DFT results

Compound & Symmetry & System & Theory & Remark & Result & experiment \\
\hline
CB$_4$Cl$_6$O & R3m, #160 & external pressure of 1 GPa & r2SCAN+D3(BJ)-ATM & - & volume per atom 19.8 Å3/atom & CB4Cl6O (R3m) at ambient pressure: volume = 22.69 Å³/atom (292 K, diffraction) \\
MnNi$_7$ & I4/mmm, #139 & using the MnFe$_7$ cell parameters & r2SCAN meta-GGA & - & density of states within about 0.2 eV of the Fermi energy 1.220 states/eV per atom; spin polarization near E$_F$ -77.17 %; maximum local spin moment 3.633 μB & - \\
COTe & R3m, #160 & uniaxial [11-20] strain of +1% & HSE06+D3 & doubtful: the differences between the cells may be largely numerical noise or rounding & lowest zone-center optical phonon frequency (negative if imaginary) 68.56 cm⁻¹ & - \\
Cu3Au-type TiPt$_3$ & - & - & LAK & doubtful & density of states within about 0.2 eV of the Fermi energy 0.368 states/eV per atom; average Fermi velocity 2.652 10⁵ m/s & - \\
CuAu-type copper indium sulfide & - & uniaxial [110] strain of -0.5% & r2SCAN meta-GGA & - & volume per atom 21.2 Å3/atom & unstrained CuInS2 (I-42d): volume = 21.04 Å³/atom (diffraction) \\
TaMnNi$_5$Rh & Pmmm, #47 & uniaxial [010] strain of +0.8% & GGA-PBEsol & - & magnetization M 0.51 μ_B/atom & - \\
NaCl (sodium chloride) & R3m, #160 & under biaxial strain of -3% in the (11-20) plane & r2SCAN meta-GGA & - & a 4.360 angstrom; length of lattice vector c 40.19 angstrom; density ρ 1.699 g/cm^3; average nearest-neighbor distance 2.654 angstrom; minimum distance from Cl to its nearest neighbors 2.648 angstrom; first-shell Cl bond distance (max.) 2.686 angstrom & unstrained NaCl (rock salt, Fm-3m): density = 2.165 g/cm³ \\
SrMnZn$_3$ & Pm-3m, #221 & - & HSE06 hybrid DFT & not the ground state & calculated bandgap energy 0.00 eV & - \\
Zr$_6$Sn$_3$N$_2$ & C2/m, #12 & - & MACE-MPA-0 (machine-learned potential) & - & compression modulus 120 GPa & - \\
Cu$_2$ZnSiS$_4$ (copper zinc silicon sulfide) & Pmn2$_1$, #31 & uniaxially strained by +1.5% along [001], zero transverse strain & GGA-PBEsol & - & energy at which optical absorption first reaches 10 per micrometre 2.779 eV; R(589 nm) 27.43 %; index of refraction at 589 nm 3.194; extinction coefficient k at 589 nm 0.129; index of refraction at 193 nm 2.406; extinction coefficient k at 193 nm 1.904 & - \\
Sn6TeSe & Pmm2 & - & GGA-PBEsol & - & volume per atom 27.6 Å3/atom & - \\
Li$_2$Ba$_2$BiSb & Imma, #74 & under biaxial strain of -1% in the (001) plane & GGA-PBEsol & - & total energy per atom referenced to zero strain 1.340 meV per atom; average in-plane normal stress (+ tensile, − compressive) -0.632 GPa & - \\